PBEsol predicts that the (1 1 0) face of full-Heusler MnNi2Al (8.1 Å film) has a work function of 4.77 eV. PBE gives a neutral oxygen vacancy (next to 2 Co) in tetragonal Co2 O5 Sr2 in P4/mmm, no. 123 (36-atom cell) (remark: doubtful) a net spin moment of the cell of 20.82 μB. optB88-vdW gives an ultrathin sheet of romarchite (stannous oxide) (1 layer) a cleavage energy of 0.48 J/m². r2SCAN predicts that a neutral sulfur vacancy in a sheet of tin(IV) sulfide (36-atom cell) has an electron affinity of 5.09 eV. PBE predicts that the (11-20) face of rhombohedral iron palladium in R-3m, no. 166 (6.8 Å film) has a density of states within about 0.2 eV of the Fermi level of 0.994 states/eV per atom, a spin polarisation near the Fermi level of -57.07 % and a largest spin moment on one atom of 3.110 μB. PBEsol predicts that monoclinic Ag1 Bi2 Br1 S3 in P2_1/m, no. 11 has a bulk modulus of 57 GPa. PET-OMat-S+D3(BJ) (machine-learned potential) predicts that an ultrathin sheet of monoclinic Ga6 S5 Se1 in Cm, no. 8 (1 layer) has a cleavage energy of 0.29 J/m². PBEsol predicts that the (100) surface of YVAl6 in I4mm (10.0 Å film) has a surface energy of 1.41 J/m². PBE predicts that monoclinic Hf3 O8 V1 in Cm, no. 8 (remark: doubtful) has an electron effective mass of 4.28 electron masses. revPBE predicts that monoclinic NaOH in P21/m (remark: doubtful: it includes the strain energy of another functional's geometry) has a formation energy of -1.20 eV per atom. In experiments on NaOH (Cmcm), the formation enthalpy is -425.93 kJ/mol (298 K). LDA predicts that a neutral indium vacancy in cubic As1 In4 Sb3 in P-43m, no. 215 (32-atom cell) has a largest spin moment on one atom of 0.119 μB. PBEsol predicts that InScGaAlO6 in R3 has a volume of 10.6 Å³ per atom. PBEsol gives a sheet of Hf3S4Se2 in Cm (2 layers) an electron affinity of 5.20 eV. EAM (force field) gives the (0 1 0) face of monoclinic Ag1 Mo1 in P2_1/m, no. 11 (12.3 Å film) (remark: doubtful) a surface energy of 1.54 J/m². vdW-DF-cx predicts that the (1 1 0) face of tetragonal Co2 Fe1 Ni1 in P4/mmm, no. 123 (6.9 Å film) has a density of states within about 0.2 eV of the Fermi level of 1.233 states/eV per atom, a spin polarisation near the Fermi level of -67.42 % and a largest spin moment on one atom of 2.879 μB. PBE predicts that Bi substituting for Ge in GeSi2N4 in Imma (1 in 4) has a lattice constant a of 5.724 Å, a lattice constant b of 5.761 Å, a lattice constant c of 8.095 Å, a mean distance from the doped site to its 6 nearest neighbours of 2.200 Å and a change in volume per atom of 5.630 %. LDA (VWN) gives the (0001) face of hexagonal Ag1 Mg3 in P6_3/mmc, no. 194 (7.3 Å film) (remark: doubtful: it includes the strain energy of another functional's geometry) a surface energy of 0.87 J/m². LDA gives neutral antisite sulfur on the selenium sublattice (site 4 of 5) in trigonal S1 Se5 Ti2 Zr1 in P3m1, no. 156 (36-atom cell) a density of states within about 0.4 eV of the Fermi level of 0.272 states/eV per atom. GFN1-xTB (tight binding) predicts that O substituting for N (site 8 of 8) in GeSi5N8 in Pm (1 in 16) has a theoretical gap between filled and empty levels of 0.000 eV. HSE06 gives anatase-type ZrO2 in I41/amd a theoretical smallest direct gap of 5.767 eV. In the lab, ZrO2 (monoclinic, P21/c) shows a smallest direct gap of 5.3 eV (electron energy loss spectroscopy). PBE predicts that the (100) surface of rutile HfO2 in P42/mnm (12.1 Å film) has an ionization energy of 7.67 eV. HSE06@PBE predicts that an ultrathin sheet of α-germanium monoselenide (2 layers) has a theoretical band gap of 1.48 eV. As measured, GeSe (Pnma) has a band gap of 1.26 eV (nanostructure, 4 layers, diffuse reflectance). PBE+D3(BJ) gives monoclinic Ge1 S2 Se2 Sn1 in Pm, no. 6 a lattice constant a of 5.872 Å, a lattice constant b of 3.633 Å and a lattice constant c of 6.309 Å. LDA gives the (1 1 0) face of β-yttrium pyrosilicate (10.8 Å film) (remark: doubtful: it includes the strain energy of another functional's geometry) a surface energy of 1.28 J/m².